First-principles data

gaseous TiF, name: titanium monofluoride / PBE0-D3(BJ)//ωB97X-D3(BJ) (remark: not checked against measurements) / AIE: 7.00 eV / EA (vertical): 0.79 eV / adiabatic electron affinity (EA_a): 0.80 eV / vertical detachment energy (VDE) of the anion: 0.84 eV
the reaction C2H5* → C2H4* + H* on Si-terminated hexagonal MoSi2(10-11) / rev-vdW-DF2 (remark: the surface itself rearranges) / transition-state C–H bond length for the bond being broken: 1.71 Å / ν‡ (magnitude of the imaginary frequency, fixed slab): 845 1/cm / transition-state net Bader charge of the adsorbate: -1.01 e / E_ZPE(TS) − E_ZPE(IS): -0.17 eV
the aqueous cleavage of the Al-O bond of Al(OH)2(H2O)-OSi(OH)3 (a cluster model of a silicate of Al) by H2PO4⁻, 3 further explicit waters, etchant at 1 mol/L, a path on which the metal first binds the new group / ωB97M-V/SMD//B3LYP-D4 (remark: this method missed its lab check; includes the metal's uptake of water; the metal may hold too few waters; forms with a further bridge, which can be much lower, were left out) / reactant complex (RC) electronic energy relative to infinitely separated reactants: -101.9 kJ mol⁻¹ / relative electronic energy of TS1 (Al–O formation and H transfer, separated reactants set to zero): -79.3 kJ mol⁻¹ / electronic energy of the first intermediate (bond intact, new non-water ligand on the metal) relative to the separated reactants: -126.1 kJ mol⁻¹ / electronic energy of the hydrogen-transfer transition state (TS2) referenced to the infinitely separated reactants: -92.9 kJ mol⁻¹ / electronic energy change from separated reactants to the second intermediate, in which the metal has gained a ligand other than water and the bond is still intact: -93.7 kJ mol⁻¹ / third-step (Al–O bond scission) transition-state electronic energy relative to the reactants at infinite separation: -85.1 kJ mol⁻¹
amorphous In-Ga oxide (In:Ga = 1:2), O atom (bonded to 1 In and 2 Ga; 3.05 Å from the defect) at an O vacancy (charge +2; the missing O was bonded to 2 In and 1 Ga; nearest metals Ga at 2.1 Å, In at 2.4 Å, In at 2.7 Å, Ga at 3.0 Å and Ga at 3.4 Å) / LAK on r²SCAN geometries (remark: such values missed their lab check; a learned potential made the glass) / ¹⁷O QCC (C_Q): 5.74 MHz
ReF6 + Al(CH3)3 → Re(CH3)F5 + Al(CH3)2F (gas-phase ligand exchange) / PW6B95-D3(BJ)//ωB97X-D3(BJ) (remark: not checked against measurements; strong spin-orbit coupling is left out) / 298 K activation enthalpy for the doublet channel measured from the separated-reactant asymptote: 9.9 kJ mol⁻¹
the gas-phase dissociative ionization e⁻ + 1,4-C6H4F2 → C6H3F2⁺ (SMILES Fc1[c]cc(F)cc1) + H + 2 e⁻, parent molecule: 1,4-difluorobenzene / CCSD(T)//ωB97X-D3(BJ) / reaction threshold energy from thermochemistry at 0 K: 14.20 eV
Mo((CH3)3CN) on the Mo(110) surface / RPBE//rev-vdW-DF2 (remark: the same calculation in rev-vdW-DF2 missed its lab check; a bond is so stretched that an adsorbate may be little more than its pieces; a ligand is bound by another atom than usual) / ΔEf [Mo(s), CH4(g), NH3(g), H2(g) reference]: 3.74 eV
5-layer stack of WSe2 in AbA BcB CaC AcA CaC stacking, bottom-up stacking notation, uppercase anions / rev-vdW-DF2 (remark: not checked against measurements) / interlayer gap d between layers 1 and 2 from the bottom, measured between facing atomic planes: 3.185 Å / interlayer gap d between layers 2 and 3 from the bottom, measured between facing atomic planes: 3.185 Å / interlayer gap d between layers 3 and 4 from the bottom, measured between facing atomic planes: 3.178 Å / interlayer gap d between layers 4 and 5 from the bottom, measured between facing atomic planes: 3.178 Å
the reaction CH2CH* → CH2* + CH* on Si-terminated IrSi(011) (axes b < a < c) / optB88-vdW//rev-vdW-DF2 (remark: not checked against measurements) / reaction energy relative to isolated adsorbed species, without coadsorbate interactions: 0.90 eV
alpha-beryllia, H incorporated on the O sublattice, +1 charge state, 1 × 10²⁰ defects per cm³, excluding scattering by free carriers, isotropic average / PBEsol (partly with r²SCAN force constants) + T-matrix and Boltzmann transport (remark: the same calculation in r2SCAN missed its lab check on dopants that give free carriers) / lattice thermal conductivity κL at 300 K in the mass-only approximation for defect scattering: 296 W m⁻¹ K⁻¹
1H-CaAlSi in No. 187 / r²SCAN / unit cell dimension a: 4.192 Å / unit cell dimension c: 4.397 Å [measured: a = 4.196, c = 4.414 Å (hexagonal 1H, flat AlSi planes, single crystal, synchrotron x-ray and neutron diffraction)]
Pd in Fm-3m, interstitial N, another low site, N next to 6 Pd, 1.96 Å from the nearest ideal Pd site / r²SCAN (remark: run without spin, though r2SCAN would give the crystal moments) / d_min(N-Pd): 2.03 Å
amorphous In-Ga-Zn oxide (In:Ga:Zn = 1:3:2), O atom (bonded to 1 In and 2 Ga; 2.96 Å from the defect) at interstitial H (charge -1; as H on metal; nearest metals In at 1.8 Å, Zn at 2.0 Å, In at 2.8 Å, Ga at 2.9 Å and Zn at 3.2 Å) / r²SCAN (remark: such values missed their lab check; a learned potential made the glass; usually not the lowest form at this charge) / ¹⁷O QCC (C_Q): 5.06 MHz / EFG tensor asymmetry: 0.39
V_O near the a-Al2O3/a-InGaZn4O7 interface, site with 1 Ga, 3 In and 1 Zn neighbors in amorphous InGaZn4O7, 5.0 Å away from interface 2 / HISS (remark: one site in one model; not converged with the cell's size; a lower structure may be missing; the same calculation in HSE06 missed its lab check) / defect effective U parameter centered on charge state +1: -0.37 eV
Y,Ta-codoped polar orthorhombic HfO2 (Pca2₁) with 6.25% Y and 6.25% Ta on the cation sites, σ = 0, Hf28Y2Ta2O64 SQS (one configuration), lowest path found for P reversal of 32 f.u., no constraint on the path / LDA (remark: not checked against measurements) / energy barrier for polarization reversal: 56.4 meV per formula unit
Ca2Pt2Ge in No. 15, r²SCAN geometry, b < c < a setting / HSE06 + Boltzmann transport with a constant mean free path (remark: the same calculation in r2SCAN missed its lab check; the mean Hall coefficient's sign depends on the scattering that is assumed; so anisotropic that a polycrystal's value can lie far from the mean) / directionally averaged low-field Hall coefficient R0 at T = 295 K: -0.380 ×10⁻¹⁰ m³/C
gas-phase dissociative electron attachment e⁻ + Ni(EtCp)2 → Ni(EtCp)⁻ + EtCp / ωB97M-V//ωB97X-D3(BJ) (remark: not checked against measurements; a ground state's spin is unsure) / reaction threshold energy from thermochemistry at 0 K: 2.87 eV
In-doped SiGe (F-43m, 8.7×10²⁰ cm⁻³, 3.7% of Si sites substituted), ordered alloy, periodically repeated neutral dopants, lattice constants fixed at the undoped r2SCAN values, no SOC / r²SCAN (remark: not checked against measurements) / depth of the Fermi level below the VBM (pristine host, same hole density, compensating jellium): 0.328 eV
clean NiSi(010) (Pnma setting, b the shortest axis), S atom (bonded to C, and to Si and Ni of the surface) of intact adsorbed COS, adsorbed at a surface density of 0.89 × 10¹⁴ per cm² / r²SCAN ΔSCF on r²SCAN+rVV10 geometries (remark: its lab check passed, but had no case like this; the thin slab distorts; the surface is metastable, as it has a lower form) / S 2p3/2 binding energy (referenced to the Fermi level, calibrated to one measured line): 162.34 eV
a free-standing (100) film of 6 cation layers cut from polar orthorhombic (Pca21) Hf0.5Zr0.5O2, polar axis c, Hf and Zr in alternate planes, with 2 × (O replaced by NH) on each face per 26 Å² cell / one-shot HSE06 on r²SCAN+rVV10 orbitals and geometries (remark: not checked against measurements; sensitive to the arrangement of H; the k-mesh can miss a band edge) / bulk-referenced electron affinity (positive polarization face): 0.86 eV / electron affinity of the P− face measured from the bulk EC: 1.03 eV
alpha-aluminum oxide in No. 167, pair made of the H interstitial and Ge incorporated on the Al sublattice, q = +1, S = 1/2, approximately C1 symmetry / DD-PBE0 on HSE06 geometries (remark: this charge is never the stable one) / N↑ − N↓ summed over all Al atoms: 0.01 electrons / N↑ − N↓ summed over all Ge atoms: 0.42 electrons / N↑ − N↓ summed over all H atoms: 0.01 electrons / N↑ − N↓ summed over all O atoms: 0.55 electrons
(2×2)-O_hcp/Ru(0001) at θ_O = 0.25, N atom (bonded to 2 C and Zr; one of 2 alike) of intact adsorbed Zr(NMe2)4, adsorbed at a surface density of 0.99 × 10¹⁴ per cm² / PBEsol ΔSCF on r²SCAN+rVV10 geometries (remark: its lab check passed, but had no case like this; the hole is probably overscreened in this small cell) / N 1s binding energy (referenced to the Fermi level, calibrated to one measured line): 397.84 eV
reaction of [Sn(HO2)(OH)5]²⁻ with H2O2 in water to give [Sn(HO2)2(OH)4]²⁻ and H2O, ligand, in any protonation state: peroxide / ωB97M-V/SMD//B3LYP-D4 with 12 explicit outer waters (remark: not checked against measurements, and ωB97M-V/SMD's mean absolute error on binding constants is 1.8 log units) / base-10 logarithm of the equilibrium constant at 25 °C: 0.1 / ΔG°_rxn(25 °C): -0.4 kJ mol⁻¹
CH3N(CH3)CCH on Al/Ni-terminated NiAl(110) / detailed balance with unit sticking on optB88-vdW//rev-vdW-DF2 (remark: the same calculation in rev-vdW-DF2 missed its lab check on binding energies) / log10(k_des/s⁻¹) at 200 °C: -6.8 / log10(k_des/s⁻¹) at 300 °C: -2.5 / log10(k_des/s⁻¹) at 400 °C: 0.5
amorphous InGaZnO4 (cooled at 270 K/ps), In atom (neighbours O at 2.09, 2.12, 2.13, 2.22, 2.41 and 2.56 Å; nearest metal Zn at 3.19 Å; 3.37 Å from the defect) at an O vacancy (charge +2; the missing O was bonded to 1 In, 1 Ga and 2 Zn; nearest metals Zn at 1.6 Å, In at 2.3 Å, Zn at 2.3 Å, Ga at 2.7 Å and In at 3.4 Å) / r²SCAN (remark: not checked against measurements; a learned potential made the glass; without the cell's charged background, about 0.2 eV higher per unit of positive charge; with the core hole its sign may differ) / In 1s BE shift (initial state only) vs. mean In BE of the defect-free film: 0.63 eV / defect-induced initial-state shift in the In 1s binding energy of the same atom: 0.68 eV
one Mn atom on free-standing monolayer h-BN with a 21.8° tilt boundary of pentagons and heptagons, with N-N bonds / r²SCAN+rVV10 (remark: not checked against measurements) / through-sheet diffusion barrier from the deepest site: 1.86 eV
Ge(100)-(2×1), with one OH and one H on each dimer, and every OH on the same side of the row, band of the O-H stretch of hydrogen-bonded OH bonded to Ge (one mode per cell) at the reacting site after the step O-H* + Hf(NMe2)4 → O-Hf(NMe2)3* + HNMe2, 1.3 nm² cell / r²SCAN+rVV10 (remark: the product may have lower forms) / harmonic frequency: 3128 1/cm / harmonic frequency ω of the deuterated analog (D for H): 2286 1/cm
CaAu2Si2 in No. 139, structure optimized with r2SCAN / LAK + Boltzmann transport with a constant mean free path (remark: the same calculation in r2SCAN missed its lab check) / 1/(e·abs(mean RH)) at 295 K: 13.3 ×10²² cm⁻³ / Hall mobility μH at 295 K per nanometer of mean free path: 0.313 cm² V⁻¹ s⁻¹
the transition state of the gas-phase protolysis Rh(acac)(cod) + HCOOH → Rh(HCOO)(cod) + Hacac, singlet path; Hacac: acetylacetone (enol), acac: acetylacetonate, cod: 1,5-cyclooctadiene / ωB97X-D3(BJ) / length of the Rh-O bond being cleaved: 2.10 Å / Mayer bond order for the Rh-O bond being cleaved: 0.32 / length of the H-O bond being cleaved: 1.20 Å / Mayer bond order for the H-O bond being cleaved: 0.54 / forming Rh–O bond length: 2.11 Å / Mayer bond order of the developing rhodium–oxygen bond: 0.32
bare TiN(100), reaction HexSH → C6H13S* + H* (by S-H scission, on the surface's metal atoms; HexSH = hexanethiol), 1.16 nm² cell / RPBE//r²SCAN+rVV10 (remark: r2SCAN+rVV10 missed its lab check on barriers; a structure isn't fully relaxed; crowded by its periodic images) / activation energy from the adsorbed state: 0.79 eV / transition-state energy referenced to the reactants at infinite separation: 1.10 eV
OH-terminated α-cristobalite SiO2(101), 4.9 single SiOH/nm², reaction O-SiH2I* + H2O → O-SiH2(OH)* + HI (co-reactant's ligand exchange; following O-H* + SiH2I2 → O-SiH2I* + HI; the grafted Si is bonded to one O of the surface), surface cell area 1.63 nm² / RPBE//r²SCAN+rVV10 (remark: r2SCAN+rVV10 missed its lab check on barriers; the saddle covers only part of the step) / activation barrier relative to the adsorbed state: 0.77 eV / apparent barrier referenced to separated reactants: 0.40 eV / barrier for the back reaction out of an intermediate: 0.66 eV
adsorbate-free TiN(100) versus a-Si3N4 with coverages of 4.3 NH2 nm⁻² and 4.3 NH nm⁻², initial uptake of bis(ethylcyclopentadienyl)ruthenium after the inhibitor chlorotrimethylsilane (100 Pa; a layer with a one-molecule gap in each cell wherever it stays), precursor supplied at 10 Pa / transition-state theory on rev-vdW-DF2//r²SCAN+rVV10 (no better than guessing on published processes) (remark: this method missed its lab check on sticking probabilities; first steps on ideal surfaces, not a film's selectivity; one patch of a glass that a learned potential made; the limits are for a further step that takes 1 s or no time; the slab has a lower form; this approach missed its lab check on selectivity) / lower bound of log10 of the TiN(100)-to-Si3N4 uptake-rate ratio at 150 °C: 14.8 / lower bound of log10 of the TiN(100)-to-Si3N4 uptake-rate ratio at 250 °C: 12.1 / lower bound of log10 of the TiN(100)-to-Si3N4 uptake-rate ratio at 350 °C: 10.2 / upper limit of log10 of the uptake rate on TiN(100) over that on Si3N4 at 150 °C: 18.7 / upper limit of log10 of the uptake rate on TiN(100) over that on Si3N4 at 250 °C: 15.2 / upper limit of log10 of the uptake rate on TiN(100) over that on Si3N4 at 350 °C: 12.9